Computed values

Ta3NbSb4O4 in P1 was studied in DFT (r2SCAN), where its electronic density of states near the Fermi level (within about 0.4 eV) equals 0.381 states/eV per atom.

Within r2SCAN+SOC, VReP₂ in P-3m1 is found to have an electronic density of states near the Fermi level (within about 0.4 eV) of 0.492 states/eV per atom.

Y₄Hf₃ZrSb₄ in C2/m was studied in r2SCAN+rVV10, where its electronic density of states near the Fermi level (within about 0.4 eV) equals 0.880 states/eV per atom and its YZrSb–YHfSb mixing energy (I4/mmm endmembers as reference) equals -0.384 meV atom⁻¹.

Within r2SCAN+D3(BJ), Zr₃C₂As in P6₃/mmc (in the Ti₃C₂As lattice) is found to have an electronic density of states near the Fermi level (within about 0.4 eV) of 0.311 states/eV per atom.

Ta₂Ni₄Al₃Ga₃ in I4/mmm (in the V₂Ni₄Al₃Ga₃ lattice) was studied in DFT-PBEsol, where its electronic density of states near the Fermi level (within about 0.4 eV) equals 0.408 states/eV per atom.

MoWFe8 in Cmmm was studied in r2SCAN+rVV10, where its electronic density of states near the Fermi level (within about 0.4 eV) equals 0.674 states/eV per atom, its near-EF spin polarization equals -3.37 %, its highest spin magnetic moment among all atomic sites equals 2.756 μ_B and its MoFe₄–WFe₄ mixing energy (I4/mmm endmembers as reference) equals 0.657 meV atom⁻¹.

Mg₃Hg₃Zn₂O₈ in P4mm (in the Mg₃Cd₃Zn₂O₈ lattice) was studied in mTASK, where its electronic density of states near the Fermi level (within about 0.4 eV) equals 0.053 states/eV per atom.

Within hybrid DFT (HSE06), ScPd₂Zn₃ in P4mm is found to have an electronic density of states near the Fermi level (within about 0.4 eV) of 0.326 states/eV per atom.

W₂Ti₂GeSi₇ in P4mm was studied in DFT (r2SCAN), where its electronic density of states near the Fermi level (within about 0.4 eV) equals 0.315 states/eV per atom.

Within WC, Au₆ZnCu₂ in P-1 is found to have an electronic density of states near the Fermi level (within about 0.4 eV) of 0.293 states/eV per atom.

Ag₃Y₆Al₂In in Immm was studied in DFT-PBEsol, where its electronic density of states near the Fermi level (within about 0.4 eV) equals 0.807 states/eV per atom, its shear modulus (VRH average) equals 30.55 GPa, its Young's modulus E in the Hill approximation equals 80.22 GPa, its polycrystalline Poisson's ratio ν (Hill average) equals 0.313, its polycrystalline longitudinal sound velocity equals 4.329 km/s and its transverse sound velocity vt of the polycrystalline aggregate equals 2.260 km/s.

BaCaCu₄In₂ in Pmm2 was studied in AM05, where its electronic density of states near the Fermi level (within about 0.4 eV) equals 0.525 states/eV per atom.

Mg₃Cu₃S₄Te₂ in P3m1 (under 1 GPa) was studied in hybrid DFT (HSE06), where its electronic density of states near the Fermi level (within about 0.4 eV) equals 0.437 states/eV per atom.

Sc₃Co₆Cd₂In in C2/m was studied in PBEsol+SOC, where its electronic density of states near the Fermi level (within about 0.4 eV) equals 1.075 states/eV per atom, its highest spin magnetic moment among all atomic sites equals 0.275 μ_B and its maximum absolute m_orb over all atomic sites equals 0.025 μ_B.

Within DFT-PBEsol, BaSrAg₂Ga₆ in Amm2 is found to have an electronic density of states near the Fermi level (within about 0.4 eV) of 0.389 states/eV per atom, a shear modulus (VRH average) of 27.72 GPa, a Young's modulus E in the Hill approximation of 71.89 GPa, a Γ-point frequency of the computational cell's topmost phonon branch of 201.7 cm⁻¹, a BaAgGa₃–SrAgGa₃ mixing energy (I4mm endmembers as reference) of 0.810 meV atom⁻¹ and a polycrystalline Poisson's ratio ν (Hill average) of 0.296.

Within DFT (r2SCAN), KSe₈ in I-4m2 is found to have an electronic density of states near the Fermi level (within about 0.4 eV) of 0.417 states/eV per atom and a Γ-point frequency of the computational cell's topmost phonon branch of 338.9 cm⁻¹.

Pt₄Se₇S in P3m1 was studied in rev-vdW-DF2, where its electronic density of states near the Fermi level (within about 0.4 eV) equals 0.261 states/eV per atom and its PtS₂–PtSe₂ mixing energy (P-3m1 endmembers as reference) equals 4.228 meV atom⁻¹.

TaPbSe2 in P-6m2 was studied in hybrid DFT (HSE06), where its electronic density of states near the Fermi level (within about 0.4 eV) equals 0.348 states/eV per atom and its Γ-point frequency of the computational cell's topmost phonon branch equals 284.0 cm⁻¹.

Within DFT (LDA), Ca₃In₆BiSb₂ in C2/m is found to have an electronic density of states near the Fermi level (within about 0.4 eV) of 0.416 states/eV per atom.

Within hybrid DFT (HSE06), WSi₅C₆ in P3m1 is found to have an electronic density of states near the Fermi level (within about 0.4 eV) of 0.118 states/eV per atom, a shear modulus (VRH average) of 170.3 GPa, a Young's modulus E in the Hill approximation of 412.6 GPa, a c11 of 505.0 GPa, a c12 of 130.0 GPa and a c13 of 80.07 GPa.

BaAg₂ in P6/mmm was studied in optB88-vdW, where its electronic density of states near the Fermi level (within about 0.4 eV) equals 0.430 states/eV per atom.

MoB₂ (molybdenum diboride) in P6₃/mmc (in the CrB₂ lattice) was studied in DFT (LDA), where its electronic density of states near the Fermi level (within about 0.4 eV) equals 0.202 states/eV per atom.

Within hybrid DFT (HSE06), AlAg in Pmmn is found to have an electronic density of states near the Fermi level (within about 0.4 eV) of 0.205 states/eV per atom.

Mg3ZnSi2 in Pn-3m was studied in r2SCAN+D4, where its electronic density of states near the Fermi level (within about 0.4 eV) equals 0.133 states/eV per atom and its Mg₂Si–Zn₂Si mixing energy (Fm-3m endmembers as reference) equals 22.39 meV atom⁻¹.

HfW₃Se₇Te in P3m1 was studied in mBEEF, where its electronic density of states near the Fermi level (within about 0.4 eV) equals 0.150 states/eV per atom.

Ga₂B₄As₃N₃ in P3m1 was studied in WC, where its electronic density of states near the Fermi level (within about 0.4 eV) equals 0.145 states/eV per atom.

Within hybrid DFT (HSE06), MoRh₂Si in P4/mmm is found to have an electronic density of states near the Fermi level (within about 0.4 eV) of 0.438 states/eV per atom and a Γ-point frequency of the computational cell's topmost phonon branch of 401.7 cm⁻¹.

ScHfRu₂ in Immm was studied in vdW-DF2, where its electronic density of states near the Fermi level (within about 0.4 eV) equals 0.573 states/eV per atom.

Ba₂CuPdSn₆ in Amm2 was studied in SOGGA11, where its electronic density of states near the Fermi level (within about 0.4 eV) equals 0.360 states/eV per atom and its BaPdSn₃–BaCuSn₃ mixing energy (I4mm endmembers as reference) equals -1.694 meV atom⁻¹.

AlB2-type MnB2 in P6/mmm was studied in PBEsol+SOC, where its electronic density of states near the Fermi level (within about 0.4 eV) equals 0.268 states/eV per atom, its highest spin magnetic moment among all atomic sites equals 2.378 μ_B and its maximum absolute m_orb over all atomic sites equals 0.007 μ_B. Measurements on MnB2 (P6/mmm) find an ordered moment of 2.6 μB (for Mn, by neutron diffraction).

Within DFT (r2SCAN), W₃Nb₂MoRu₃Ni₃ in P-1 (remark: doubtful: the average over energy may be far from the value at the Fermi level itself, and can even change the other way) is found to have an electronic density of states near the Fermi level (within about 0.4 eV) of 0.650 states/eV per atom.

ZrCoZnIn in F-43m was studied in AM05, where its electronic density of states near the Fermi level (within about 0.4 eV) equals 0.541 states/eV per atom.